At the r²SCAN level, V$_7$Pt (I4/mmm, no. 139) shows a calculated bandgap energy of 0.00 eV.

At the HSE level, Ba3CaTi4O12 (Cm) shows a calculated bandgap energy of 3.49 eV.

According to HSE, alpha-cesium chloride (Pm$\bar{3}$m, no. 221) has a calculated bandgap energy of 6.66 eV. Experiment gives it a band gap of 8.3 eV (CsCl type, mostly low-temperature values).

At the GGA-PBEsol level, Pt$_8$Si (Cmmm, no. 65) shows a calculated bandgap energy of 0.00 eV.

At the GW (G0W0 from r²SCAN) level, β-gallium(II) selenide (P6$_3$/mmc, no. 194) shows a calculated bandgap energy of 2.22 eV. When it is measured, the band gap is 2.0 eV.

According to r²SCAN, Th$_2$TcAl$_3$ (R$\bar{3}$m, no. 166) has a calculated bandgap energy of 0.00 eV.

According to HSE, sodium nitrate (NaNO$_3$) (Cc, no. 9) has a calculated bandgap energy of 5.22 eV.

According to HSE, chalcopyrite AgAlS2 (I-42d) has a calculated bandgap energy of 3.14 eV. In the lab, it shows a band gap of 3.13 eV (chalcopyrite).

According to HSE06+D3, Cs3Bi2Br9 (P-3m1) has a calculated bandgap energy of 3.12 eV. Measurements on it find an optical gap of 2.84 eV (at the exciton peak, at room temperature, by spectroscopic ellipsometry, on a single crystal).

At the DD-r²SCANH with spin-orbit coupling level, AgPbTeI (P3m1, no. 156) shows a calculated bandgap energy of 1.06 eV.

At the r²SCAN+rVV10 level, SrCaInN (Cmcm, no. 63) shows a calculated bandgap energy of 0.00 eV.

At the DD-r²SCANH with spin-orbit coupling level, Ag$_4$CuI$_4$Br (P2$_1$, no. 4) shows a calculated bandgap energy of 2.83 eV.

According to HSE, Na$_5$Sr$_4$Nb$_7$O$_{24}$ (R3, no. 146) has a calculated bandgap energy of 4.29 eV.

According to r²SCANh, BaSb2Te2S2 (Pnma) has a calculated bandgap energy of 1.10 eV.

At the r²SCAN level, HfRuH3 (Cmcm) shows a calculated bandgap energy of 0.00 eV.

According to r²SCAN, LiF (P63/mmc) has a calculated bandgap energy of 10.19 eV. In experiments on LiF (Fm-3m), the band gap is 13.6 eV (direct, at zone centre).